crystal  symmetry  case  theory  remark  result  expt.
GeSi3Sn2  I-4m2, no. 119  +2.25% shear strain between [001] and [110]  PBEsol  -  average nearest-neighbor distance 2.506 Å; d_min(Ge–first shell) 2.449 Å; largest Ge–ligand distance in the first coordination shell 2.466 Å  -
Ca2Pb3Sn3  P-4m2, no. 115  -  r²SCAN+D3(BJ)  doubtful: it includes the strain energy of another functional's geometry  E_form -0.41 eV atom⁻¹  -
Pb2Si3C3Sn2  R3m  -  LDA  -  density of states within about 0.2 eV of the Fermi energy 0.290 states/eV per atom  -
CoFeTe2  -  nanosheet  LDA (VWN)  doubtful  density of states within about 0.2 eV of the Fermi energy 0.642 states/eV per atom  -
AgNb  R-3m, no. 166  -  LDA (VWN)  doubtful: it includes the strain energy of another functional's geometry  E − E(Cmmm) 47.52 meV atom⁻¹  -
ordered InP0.5As0.5  P3m1, no. 156  -  SevenNet-0 (machine-learned potential)  -  atomic volume 27.8 Å³ per atom  -
4H-Ag  P63/mmc  +0.75% uniaxial strain along [1-100]  PBEsol  -  atomic volume 16.7 Å³ per atom  unstrained Ag (P63/mmc): volume = 18.04 Å³/atom (diffraction)
γ′-Co3Ta  -  +1.5% biaxial strain in the (110) plane  PBEsol  -  atomic volume 11.9 Å³ per atom  unstrained Co3Ta (Pm-3m): volume = 12.36 Å³/atom (diffraction)
ordered Ba0.5Sr0.5TiO3  P4/mmm, no. 123  P4/mmm order with 67% unlike pairs  PBEsol  -  atomic volume 12.2 Å³ per atom  -
HfO8Ti2W  P-4m2, no. 115  +1% biaxial strain in the (110) plane  PBE  -  magnetic moment per atom 0.11 μB/atom  -
AlBN2  Cm, no. 8  +0.5% biaxial strain in the (001) plane  PBE  -  atomic volume 8.9 Å³ per atom  -
C4MoTaZr2  C2/m, no. 12  +3% biaxial strain in the (100) plane, other dimensions held  RPBE  -  density of states within about 0.2 eV of the Fermi energy 0.394 states/eV per atom  -
S2Se2SnZr  -  nanosheet  HSE06  doubtful: the step to a band edge, which was taken from another method's bands, may not hold here  ionization potential (IP) 6.26 eV  -
ordered Zn0.25Cd0.75S  Amm2, no. 38  Imm2 order  PBE  -  atomic volume 24.5 Å³ per atom  -
CoPtTe2  P-3m1  -  PET-OMat-S (machine-learned potential)  -  bulk modulus 104 GPa  -
In8Te2Se3S3  P3m1  -0.8% uniaxial strain along [1-100]  PET-MAD-S 1.6+D3(BJ) (machine-learned potential)  -  atomic volume 29.5 Å³ per atom  -
HfN6Nb3Ti2  C2/m, no. 12  -1% uniaxial strain along [001]  r²SCAN  -  density of states within about 0.4 eV of the Fermi energy 0.405 states/eV per atom  -
Hf2NbO8Zr  R3m, no. 160  -  r²SCAN+D3(BJ)-ATM  doubtful: it includes the strain energy of another functional's geometry  E_form -3.43 eV atom⁻¹  -
ordered CuS0.5Se0.5  P-6m2, no. 187  at 12 GPa  PBE  -  density of states within about 0.4 eV of the Fermi energy 0.301 states/eV per atom  -
GaAlSb2  R3m  +2% biaxial strain in the (0001) plane, other dimensions held  PET-MAD-S 1.6 (machine-learned potential)  without LO-TO splitting  ω_max(Γ) 309 cm⁻¹  -
BiKO6Zr2  I-42m, no. 121  -  MACE-MPA-0 (machine-learned potential)  -  E_form -2.67 eV atom⁻¹  -
Cs4FeGe2O7  P-1, no. 2  -  PBE+U  -  cell parameter a 6.772 Å; b lattice parameter 7.719 Å; cell length c 7.791 Å  -
Cs2O12SrV4  P4/mmm, no. 123  +1.5% uniaxial strain along [001]  r²SCAN  -  cell parameter a 7.899 Å; cell length c 5.713 Å; density 3.490 g/cm³; average nearest-neighbor distance 1.898 Å; d_min(Sr–first shell) 2.624 Å; largest Sr–ligand distance in the first coordination shell 2.624 Å  unstrained Cs2O12SrV4 (P4/mmm): a = 7.918, c = 5.578 Å (diffraction)
Pb3Se2Te  P-3m1  +0.75% biaxial strain in the (0001) plane  PBEsol  -  elastic strain energy 0.684 meV atom⁻¹; avg. in-plane stress (+ = tension) 0.516 GPa  -